| crystal | symmetry | case | theory | remark | result | lab value |
|---|---|---|---|---|---|---|
| PdTi3N | Pm-3m | - | r²SCAN | - | bulk modulus 197 GPa | - |
| Bi3Cd | Pm-3m | - | r2SCAN+rVV10 | - | density 10.49 g/cm³; energy above competing phases 188 meV/atom; cohesive energy 2.05 eV/atom; states at Fermi level 0.51 per eV per atom | - |
| Pt2TaO6 | P42/mnm | - | r²SCAN | - | volume 11.5 Å³/atom | - |
| Zn4GeO6 | P3 | - | r²SCAN | - | volume 13.1 Å³/atom | - |
| CuCa2 | Pnma | - | r2SCAN+rVV10 | - | volume 30.1 Å³/atom | - |
| CeSr2O4 | Pbam | - | r²SCAN | - | volume 16.3 Å³/atom | - |
| Ge2SiO6 | P42/mnm | temperature: 300, grain: 20, mass of: Si, mass: 72.6 | Boltzmann equation in r2SCAN, with Si's mass set to 72.6 | - | mean lattice thermal conductivity in grains of 20 nm at 300 K by the Boltzmann equation in r2SCAN, with one element's mass changed 12.72 W/(m K) | - |
| TaHf6N8 | Fm-3m | - | r²SCAN | - | density 12.58 g/cm³; energy above competing phases 35 meV/atom; cohesive energy 7.47 eV/atom; states at Fermi level 0.24 per eV per atom | - |
| Cd2Ge2AsP3 | C2 | wavelength: 670, thickness: 2000, diameter: 20, bias: 3, gap: HSE06, bands: semilocal, shift: 0.24 | a photodiode's simulation (drift-diffusion from r2SCAN and HSE06, with an input set by hand) | with an input set by hand | photodiode bandwidth 32.65 GHz; quantum efficiency at 670 nm 95 %; bandwidth-efficiency product 31.05 GHz; saturation current density 5847.0 A/cm² | - |
| BeNi2Si2 | P-3m1 | (11-20) face, NM calculation | r²SCAN | - | surface energy 1.70 J/m2 | - |
| Y3AgCuAuTe6 | P3m1 | - | HSE06 | - | net moment 0.00 μB/atom | - |
| BiYTe | P4/nmm | - | r2SCAN+rVV10 | - | bulk modulus 63 GPa | - |
| TaTiLaSrO4N2 | P21 | - | HSE06 | - | energy of formation -2.65 eV/atom | - |
| ZnCd2O3 | Imm2 | - | r²SCAN | - | energy of formation -1.31 eV/atom | - |
| BiCa6O6 | I4/mmm | - | rev-vdW-DF2 | - | energy of formation -2.85 eV/atom | - |
| Sn4Ag3 | R-3m | - | r²SCAN | - | root-mean-square Fermi velocity 10.74 10⁵ m/s; plasma frequency along a 7.20 eV; plasma frequency along b 7.20 eV; plasma frequency along c 6.78 eV | - |
| PtCuO2 | Pmna | temperature: 300 | Boltzmann equation in r2SCAN+rVV10 | without scattering by spins | mean lattice thermal conductivity in r2SCAN with dispersion forces at 300 K 51.2 W/(m K); lattice thermal conductivity in its worst direction at 300 K by the Boltzmann equation in r2SCAN 42.22 W/(m K); ratio of the best direction's lattice thermal conductivity to the worst's at 300 K by the Boltzmann equation in r2SCAN 1.36 | - |
| ScAsSe2S | P63/m | - | r2SCAN+rVV10 | - | volume 26.1 Å³/atom | - |
| Tl4PbTeBr8 | I-4 | - | r2SCAN+rVV10 | - | change of the mean refractive index with pressure 60.28 10⁻³ per GPa; largest stress-optic coefficient 53.46 per TPa; largest acousto-optic figure of merit for longitudinal sound 223.23 10⁻¹⁵ s³/kg; largest Brillouin figure n⁷p²/ρv 1633 10⁻⁹ m² s/kg | - |
| Nd2YIn3O9 | P63cm | (11-20) surface | r2SCAN+rVV10 | 4f levels left out | ionization energy 5.88 eV | - |
| Sn2BaS2 | P-3m1 | (01-12) face | r2SCAN+rVV10 | - | ionization energy 4.17 eV | - |
| GaPt | P63/mmc | (11-20) face | r²SCAN | - | work function 4.57 eV | - |
| Sn2CuCo2Hf2Li | R3m | (01-15) face, NM calculation | r²SCAN | may be polar | surface energy 1.73 J/m2 | - |
| monoclinic Y2O3 | C2/m | - | r²SCAN | - | density 5.45 g/cm³; energy above competing phases 34 meV/atom; cohesive energy 7.19 eV/atom | density 5.41 g/cm³ (monoclinic, theoretical (X-ray) density); Y2O3 (Ia-3): cohesive energy 7.21 eV per atom (with the zero-point motion left in, extrapolated to 0 K, from enthalpies of formation and atomisation) |